Computed values

Compound	Symmetry	System	measured	Functional	Result
zinc-blende aluminum nitride	-	-1% uniaxial strain along [110]	AlN (F-43m): smallest direct gap 5.93 eV (film, spectroscopic ellipsometry)	evGW0@r2SCAN	theoretical minimum direct energy gap 6.412 eV
Cu₄Si	I4/m	+2.25% uniaxial strain along [001]	-	LDA	minimum optical phonon frequency ω_min at the Γ point (imaginary modes negative) 147.8 cm-1
ordered CdS₀.₇₅Te₀.₁₂₅Se₀.₁₂₅	Pm	-	-	LDA	conduction-band effective mass 0.08 mₑ
Ge₂Si₂C	R3m	-	-	r²SCAN	a 3.606 Å; cell length c 45.09 Å; crystallographic density D_x 4.189 g cm⁻³; mean nearest-neighbour (NN) spacing 2.140 Å; minimum first-shell distance around Si 1.879 Å; largest Si–ligand distance in the first coordination shell 2.375 Å
BaGaPO	P3m1	-	-	GGA-PBEsol	static relative permittivity 15
YGa2Ge2	I4/mmm	-	-	PET-OMAD-S (machine-learned potential)	mean atomic volume 20 Å3/atom
Pt₅Ga	P6̄2m	-	-	optB86b-vdW	mean atomic volume 15 Å3/atom
Mg₂NiN₂	C2/m	-	-	HSE	formation enthalpy -0.4 eV/atom